Calculated properties

Formula & Symmetry & System & Theory & Remark & Highest zone-center phonon [cm-1] & experimental value \\
\hline
Hf₃N₄ & C2/m & ε_biax = -2.25% in the (001) plane & r²SCAN & without LO-TO splitting & 781 & - \\
Al₄NP₂Bi & P4̄m2 & - & BEEF-vdW & without LO-TO splitting & 475 & - \\
PtPd₂ & P3̄m1 & ε_biax = +2% in the (0001) plane & PBEsol & without LO-TO splitting & 209 & - \\
MoN & P63/mmc & - & PBEsol & without LO-TO splitting & 615 & - \\
ZrSn₂S₂Se₄ & P3m1 & under uniaxial strain of +2.4% in the [0001] direction & MACE-MPA-0+D3(BJ) (machine-learned potential) & without LO-TO splitting & 310 & - \\
B19 TiAu & Pmma & ε_biax = -1% in the (100) plane & EAM (force field) & without LO-TO splitting & 215 & - \\
Mg2GeO4 & Imma & - & rigid-ion Morse (force field) & without LO-TO splitting & 887 & Mg2GeO4 (Fd-3m): highest zone-centre phonon 777 cm⁻¹ (powder, Raman) \\
Mg2Zn2STe3 & Cm & - & PBEsol & without LO-TO splitting & 340 & - \\
GeS₂ & I4̄2d & - & AM05 & without LO-TO splitting & 397 & - \\
MoIr & P4/mmm & - & r²SCAN & without LO-TO splitting & 164 & - \\
InSb & Cmcm & (010) in-plane biaxial strain of +3.6%, no out-of-plane cell relaxation & SevenNet-0 (machine-learned potential) & doubtful; without LO-TO splitting & 131 & unstrained InSb (zinc blende, F-43m): highest zone-centre phonon 180 cm⁻¹ (Raman spectroscopy) \\
ordered ZnS₀.₅Te₀.₅ & P3m1 & ε_biax = -1.2% in the (112̄0) plane & PBEsol & without LO-TO splitting & 332 & - \\
TaO & R-3m & - & r²SCAN & without LO-TO splitting & 346 & - \\
SrPb₃S₄ & R3̄m & - & PBEsol & without LO-TO splitting & 245 & - \\
TaMoW8 & P-1 & - & HSE06 & without LO-TO splitting & 262 & - \\
NbAg₂ & P6/mmm & pressurized to 12 GPa & PET-OMAD-S (machine-learned potential) & without LO-TO splitting & 237 & - \\